Calculated properties

When CuHg₂GaSe₄ [I-42m] is calculated with GW (G₀W₀@HSE06), the calculated band gap is 0.65 eV.
We ran hybrid DFT (HSE06) on ordered FeSe₀.₅S₀.₅ [P4mm] and found that its calculated band gap is 2.04 eV.
We ran GW (G₀W₀@HSE06) on SrZnSbF [P4/nmm] and found that its calculated band gap is 1.01 eV.
In experiments on YbTe (Fm-3m), the band gap is 1.7 eV (lower end of a quoted experimental range). We ran G₀W₀@HSE06 on YbTe [Fm-3m] (HSE06-optimized structure) and found that its calculated band gap is 2.09 eV.
We ran hybrid DFT (HSE06) on Rb₃AgCu₂Cl₈ [P-3m1] and found that its calculated band gap is 1.03 eV.
We ran GW (G₀W₀@r2SCAN) on Y₃CuSnS₇ [P6₃] and found that its calculated band gap is 2.79 eV.
Experiment gives LaCuOTe (P4/nmm) a band gap of 2.31 eV (298 K, bulk sample). We ran G₀W₀@HSE06 on LaCuOTe [P4/nmm] (on the r2SCAN structure) and found that its calculated band gap is 2.74 eV.
Experiment gives MnP4 (monoclinic 8-layer (8L), C2/c) a band gap of 0.28 eV (single crystal, thermal gap, twice the resistivity activation energy, resistivity vs temperature). When MnP4 [C2/c] is calculated with hybrid DFT (HSE06), the calculated band gap is 0.71 eV.
Experiment gives PtSe2 (1T, P-3m1) a band gap of 0.62 eV (film, bilayer, scanning tunneling spectroscopy). When PtSe₂ [P-3m1] (at the r2SCAN+rVV10 geometry) is calculated with r2SCAN+DMFT at 600 K with a fixed double counting, paramagnetic, the calculated band gap is 0.00 eV.
When Li2Cu2PaTe4 [C2/m] is calculated with hybrid DFT (HSE06), the calculated band gap is 0.37 eV.
When a randomly mixed alloy of CdSnₓGe₁₋ₓAs₂ (x = 0.75) [I-42d] is calculated with hybrid DFT (HSE06), the calculated band gap is 0.30 eV.
When a randomly mixed alloy of CdSn(As₁₋ₓPₓ)₂ (x = 0.25) [I-42d] is calculated with hybrid DFT (HSE06), the calculated band gap is 0.49 eV.
When Ag₂CdSnS₄ [I-42m] is calculated with GW (G₀W₀@r2SCAN), the calculated band gap is 1.50 eV.
We ran hybrid DFT (HSE06) on AgCu3Co4O12 [Im-3] and found that its calculated band gap is 0.19 eV.
Experiment gives SnS (Pnma) a band gap of 1.09 eV (orthorhombic, 300 K, direct). We ran MS2 on α-SnS and found that its calculated band gap is 0.69 eV.
When ordered Mg₀.₁₂₅Zn₀.₈₇₅O [P3m1] is calculated with GW (G₀W₀@r2SCAN), the calculated band gap is 3.51 eV.